Calculated properties

Compound  Symmetry  System  Functional  Remark  Result  lab value
barium zirconium titanium oxide (Ba₂ZrTiO₆)  Fm3̄m  -  DFT-PBEsol  -  mass density 6.217 g cm⁻³; mean distance to the closest neighbouring atom 2.176 Å; lattice constant a 8.166 Å; shortest interatomic distance involving Ti 1.983 Å  -
Ti-Sn compound Ti₃Sn  Pm3̄m  uniaxial [001] strain of +0.75%  DFT-PBEsol  -  electronic density of states near the Fermi level (within about 0.2 eV) 1.361 states/eV per atom; average v_F 1.936 10⁵ m/s; strain energy per atom 0.036 meV/atom; uniaxial tensile stress (negative in compression) 0.153 GPa  -
CoTe2  Pa-3  -  DFT (LDA)  doubtful: it includes the strain energy of another functional's geometry  formation energy -0.27 eV atom⁻¹  CoTe2 (Pnnm): formation enthalpy -19.5 kcal/mol (measured at 603-723 K, corrected to 298 K with estimated heat capacity change, emf cell)
purple gold (Al₂Au)  -  using the AuGa₂ cell parameters  optB88-vdW  -  c44 42.88 GPa; Hill-averaged Poisson ratio 0.286; isotropic aggregate V_P 3.998 km/s; isotropic aggregate V_S 2.190 km/s; elastic Debye temperature θ_D 267.9 K  unstrained Al2Au (CaF2 type, Fm-3m): Debye temperature 297 K (calorimetric, from 1.4-4.2 K heat capacity, low-temperature calorimetry)
lead tin oxide (PbSnO₂)  -  atomically thin sheet, uniaxially strained by +1.5% along a shortest lattice vector, transverse dimensions unchanged  revPBE  doubtful  IP 5.33 eV  -
rocksalt MgO  -  -  DFT (LDA)  -  mean atomic volume 9.2 Å^3/atom  volume 9.34 Å³/atom (diffraction)
SSb₂Zn₄  P4/mmm  -  DFT-PBE  -  mean atomic volume 23.5 Å^3/atom  -
ordered ZnS₀.₆Se₀.₄  R3m  +1.5% (101̄0) biaxial strain  DFT (LDA)  -  length of lattice vector c 47.71 Å; mass density 4.777 g cm⁻³; mean distance to the closest neighbouring atom 2.342 Å; minimum first-shell distance around Se 2.388 Å; maximum first-shell Se–neighbour separation r_max 2.437 Å; out-of-plane strain ε_⊥ for the (101̄0) orientation -1.264 %  -
Co-Cu-Sn compound CoCu₅Sn₆  P3̄m1  uniaxial [11̄00] strain of +1%  r2SCAN+rVV10  -  electronic density of states near the Fermi level (within about 0.4 eV) 0.426 states/eV per atom  -
MoSe₂Te₆W₃  Pm  (001) plane strained biaxially by +1%, remaining dimensions unchanged  optB88-vdW  -  electronic density of states near the Fermi level (within about 0.4 eV) 0.295 states/eV per atom  -
platinum palladium silicide (PtPdSi₂)  Pmn2₁  uniaxial [100] strain of -3%  DFT-PBEsol  -  calculated bandgap 0.00 eV  -
H₆Na₂O₆Sn  -  atomically thin sheet  PBEsol+D3(BJ)  -  average electron effective mass 0.58 m0  -
Pt-Cu-Al compound Pt₂Cu₃Al₅  P4/mmm  +1.5% (001) biaxial strain  EAM (force field)  doubtful: it relaxed to a cell whose proportions differ from the given one's by over 8%  strain energy per atom 2.401 meV/atom; average in-plane stress (σ_xx + σ_yy)/2 (tensile > 0) 1.747 GPa  -
nickel thallium sulfide (Ni₃Tl₂S₂)  R3̄m  -  SevenNet-l3i5 (machine-learned potential)  -  mean atomic volume 18.0 Å^3/atom  -
Ba₄HfNb₂O₁₂Sn  P4/mmm  -  MACE-MPA-0 (machine-learned potential)  -  G_H 77.93 GPa; VRH-averaged elastic modulus E 197.1 GPa  -
Ni-Ag-Sn compound Ni₂AgSn  Fm3̄m  -  PET-OMat-S (machine-learned potential)  without LO-TO splitting  highest Γ-point phonon frequency 198 cm^-1  -
Hf2NiZn3  P63/mmc  -  DFT-PBE  -  lattice constant a 8.445 Å; length of lattice vector c 6.304 Å  -
lead fluoride (PbF₂)  Fm3̄m  +3% (111) biaxial strain  DFT (LDA)  -  mean atomic volume 16.6 Å^3/atom  unstrained PbF2 (Fm-3m): volume 17.38 Å³/atom (diffraction)
TiMn2  P63/mmc  +1.2% biaxial strain in the (0001) plane  DFT-PBEsol  -  electronic density of states near the Fermi level (within about 0.4 eV) 1.355 states/eV per atom; spin polarisation near the Fermi level 7.65 %; highest spin moment of any atom 0.376 μ_B  -
hafnium tantalum carbide (HfTa₃C₄)  C2/m  +2% (100) biaxial strain  PET-OMat-S (machine-learned potential)  -  mean atomic volume 11.8 Å^3/atom  -
AgHgAsS3  Cc  -  HSE06@PBE  -  calculated E_g (direct) 2.226 eV  band gap 1.9 eV (powder)
Zr2Ti2CN3  R-3m  +1.5% biaxial strain in the (0001) plane, other dimensions held  WC  -  electronic density of states near the Fermi level (within about 0.2 eV) 0.357 states/eV per atom  -
ordered Sc₀.₅In₀.₅N  R3̄m  uniaxial [0001] strain of -4.5%  HSE03  -  calculated bandgap 3.00 eV  -
AlAs₂B  R3m  -  DFT (LDA)  -  lattice constant a 3.655 Å; length of lattice vector c 18.50 Å; mass density 4.369 g cm⁻³; mean distance to the closest neighbouring atom 2.166 Å; minimum first-shell distance around As 2.058 Å; maximum first-shell As–neighbour separation r_max 2.450 Å  -
ordered Sn₀.₂Si₀.₈C  P3m1  +1.6% (0001) biaxial strain  GFN1-xTB (tight binding)  -  mean atomic volume 12.0 Å^3/atom  -
ordered W₀.₅Mo₀.₅  Amm2  uniaxial [010] strain of -1.5%  DFT-PBEsol  -  lattice constant a 4.463 Å; unit cell dimension b 3.095 Å; length of lattice vector c 13.38 Å; mass density 15.08 g cm⁻³; mean distance to the closest neighbouring atom 2.711 Å; minimum first-shell distance around W 2.708 Å  -
HfS₂Te₂W  P6̄m2  -  revPBE  -  electronic density of states near the Fermi level (within about 0.2 eV) 0.497 states/eV per atom  -
c-BN  -  -1.5% (111) biaxial strain  DFT-r2SCAN  -  strain energy per atom 9.713 meV/atom; average in-plane stress (σ_xx + σ_yy)/2 (tensile > 0) -17.41 GPa  -
CoPt  Pm-3m  at 6 GPa  DFT-r2SCAN  -  mean atomic volume 13.5 Å^3/atom  CoPt (P4/mmm) at ambient pressure: volume 13.34 Å³/atom (diffraction)
AlBNSb  R3m  -  DFT (LDA)  doubtful: it includes the strain energy of another functional's geometry  formation energy -0.05 eV atom⁻¹  -
lead hafnium oxide (PbHfO₃)  P4mm  -  revPBE  doubtful: it includes the strain energy of another functional's geometry  formation energy -2.36 eV atom⁻¹  -
As₆Ga₂In₅Sb  R3m  -  DFT-PBE  doubtful: it includes the strain energy of another functional's geometry  formation energy -0.21 eV atom⁻¹  -